PET-OMat-S (machine-learned potential) run on Ni₄SiGe₃ (Pm) finished: formation energy = -0.3 eV per atom
EAM (force field) run on FePd (R-3m) finished: average volume per atom = 13 A^3/atom
r²SCAN run on CdZn₂HgSe₂Te₂ (Cmm2), sheared by +6.75% between the [010] and [100] axes finished: strain energy = 4.946 meV per atom, σ_shear = 0.801 GPa
PBE+D3(BJ) run on ReSTe (P-6m2) finished: formation energy = -0.1 eV per atom
RPBE run on RhCo (Fd-3m) finished: electronic density of states near the Fermi level (within about 0.4 eV) = 1.323 states/eV per atom, spin polarisation in the vicinity of the Fermi level = -36.72 %, largest on-site spin moment = 1.941 μB
r²SCAN run on delta-TiCu (P4/mmm), +1.2% strain applied along the [100] axis finished: average volume per atom = 14 A^3/atom [measured: unstrained TiCu (P4/mmm): volume = 14.08 Å³/atom (diffraction)]
MACE-MPA-0 (machine-learned potential) run on Ga7AlP6Sb2 (Pm), -3% biaxial strain in the (001) plane, other dimensions held finished: strain energy = 21.36 meV per atom, mean biaxial stress (tension positive) = -5.233 GPa
PBE0@PBE run on Mg₂CdZn₃O₆ (Cm) finished: calculated band gap = 3.6 eV
SevenNet-0 (machine-learned potential) run on tantalum pentoxide (Pmmn), biaxial ε_∥ = +2.4%, (001) plane finished: strain energy = 25.29 meV per atom, mean biaxial stress (tension positive) = 11.31 GPa
PBE+U run on Gd₂NBr₃ (P-1) finished: formation energy = -2.2 eV per atom
LDA run on Ba2ScTaO6 (P4/mmm) finished: calculated band gap = 0.9 eV [measured: Ba2ScTaO6 (Fm-3m): band gap = 4.66 eV (powder, diffuse reflectance)]
GGA-PBE run on PbGe₂Te₃ (P-3m1) finished: calculated band gap = 0.5 eV